Computed values

hcp Rh (+1% uniaxial strain parallel to [0001]) was studied in DFT (PBE), where its unit-cell parameter a equals 2.716 Å, its c lattice constant equals 4.429 Å, its D_calc equals 12.08 g/cm³, its mean nearest-neighbour distance equals 2.713 Å, its shortest Rh–X distance (X in the first shell) equals 2.713 Å and its longest Rh–X distance (X = first-shell neighbor) equals 2.716 Å. Experimentally, unstrained Rh (fcc, Fm-3m) has a density of 12420 kg/m³.
Al₂B₂N₃P (#187) was studied in rev-vdW-DF2, where its unit-cell parameter a equals 3.289 Å, its c lattice constant equals 10.88 Å, its D_calc equals 2.421 g/cm³ and its mean nearest-neighbour distance equals 1.899 Å.
olivine FeLiPO₄ was studied in DFT (PBEsol) (remark: not the ground state), where its unit-cell parameter a equals 10.23 Å, its b equals 5.970 Å, its c lattice constant equals 4.684 Å, its D_calc equals 3.661 g/cm³ and its mean nearest-neighbour distance equals 1.696 Å. As measured, it has a = 4.695, b = 10.319, c = 6.003 Å (olivine, powder, 300 K, Pbnm setting, X-ray diffraction, on the paper's own axes) and a density of 3.6 g/cm³ (olivine, theoretical density).
SiGe (Imm2) was studied in DFT (PBE), where its unit-cell parameter a equals 3.974 Å, its b equals 11.90 Å, its c lattice constant equals 5.609 Å, its D_calc equals 3.784 g/cm³, its mean nearest-neighbour distance equals 2.399 Å and its shortest interatomic distance involving Si equals 2.367 Å.